Calculated properties

PBEsol+SOC predicts that NaUO3 [Pm-3m] has a largest spin moment on one atom of 0.829 μB and a largest orbital moment on one atom, in size of 0.912 μB. Experimentally, NaUO3 (Pnma) has an ordered moment of 0.2 μB (for U, low-temperature neutron powder diffraction).
vdW-DF-C09 predicts that stannite-type CuMn2InSe4 (+1% uniaxial strain along [110], other dimensions held) has a largest spin moment on one atom of 4.449 μB.
r2SCAN predicts that LiOsCl6 [R-3m] (at 1 GPa) has a largest spin moment on one atom of 2.086 μB.
HSE06+D3(BJ) gives C8H28F6N2O4V2 [P-1] (at 1 GPa) a largest spin moment on one atom of 1.048 μB.
LDA+U predicts that triclinic C10H10FeN4O10 [P-1, No. 2] (at 3 GPa) has a largest spin moment on one atom of 3.663 μB.
HSE06 predicts that hexagonal Mn3 Se4 [P63/m, No. 176] has a largest spin moment on one atom of 4.103 μB.
HSE06 gives tetragonal N2 Ni1 O1 Sr3 [P4/mmm, No. 123] (-0.75% biaxial strain in the (001) plane) a largest spin moment on one atom of 1.211 μB.
r2SCAN predicts that orthorhombic Li2 Mn2 O6 Sn1 [Cmce, No. 64] has a largest spin moment on one atom of 3.710 μB.
GAM gives monoclinic Cr2 Mg2 O7 [C2/m, No. 12] (spins up-up-down) a largest spin moment on one atom of 1.112 μB and an energy relative to the parallel start of 0.040 meV per Cr atom.
HSE06 predicts that tetragonal Br1 Cs2 F6 Fe1 [I4/mmm, No. 139] (spins alternating (110) planes) has a largest spin moment on one atom of 4.320 μB.
HSE06+D3(BJ) predicts that trigonal Hf1 S4 V1 [P-3m1, No. 164] has a largest spin moment on one atom of 1.102 μB.
sX-LDA gives cubic Al1 Ni1 Tc1 Ti1 [F-43m, No. 216] (on the lattice of TiTcPtAl) (remark: doubtful) a largest spin moment on one atom of 1.483 μB.
HSE06 predicts that tetragonal As2 Cr2 O5 Pb3 Sc2 [I4/mmm, No. 139] has a largest spin moment on one atom of 3.514 μB.
PBE0 predicts that triclinic Cr1 Rb1 Se4 Sn1 [P1, No. 1] (P1 order with 67% unlike pairs) has a largest spin moment on one atom of 3.147 μB.
PBEsol predicts that H4Pb2CuO4Br2 [P4mm] has a largest spin moment on one atom of 0.595 μB and a median energy of the optical transitions of 6.140 eV.
HSE06 predicts that monoclinic F6 Hg1 Mn1 [C2/m, No. 12] has a largest spin moment on one atom of 2.893 μB.
PBE gives orthorhombic B1 Sc1 Si1 V2 [Cmcm, No. 63] a largest spin moment on one atom of 0.000 μB.
PBEsol gives NpOSe [P4/nmm] a largest spin moment on one atom of 3.183 μB.
HSE06 gives CaCr7O12 [Im-3] a largest spin moment on one atom of 2.896 μB.
PBEsol gives rhombohedral Ba6 Ni5 O15 [R32, No. 155] a largest spin moment on one atom of 1.532 μB.
HSE06 predicts that tetragonal Ga6 Np1 [P4/mmm, No. 123] (remark: doubtful: differences from other cells or methods may come from unequal k-meshes, smearings or other settings) has a largest spin moment on one atom of 4.964 μB.
HSE12 predicts that trigonal Ba1 Co2 F6 [P-31m, No. 162] has a largest spin moment on one atom of 2.786 μB.
HSE06 predicts that tetragonal Eu1 F1 Sb1 Zn1 [P4/nmm, No. 129] has a largest spin moment on one atom of 6.719 μB.
TASK gives trigonal Ba1 F6 Na1 V1 [P312, No. 149] a largest spin moment on one atom of 1.969 μB.